Computed values

Within PBEsol, Ni₅Pd₃ in No. 10 is found to have a V/N of 12.1 Å³/atom.

Measurements on BN (F-43m) at ambient pressure find a volume of 5.91 Å³/atom (diffraction). Within SevenNet-l3i5 (machine-learned potential), BN in F-43m (at 1.5 GPa) is found to have a V/N of 5.9 Å³/atom.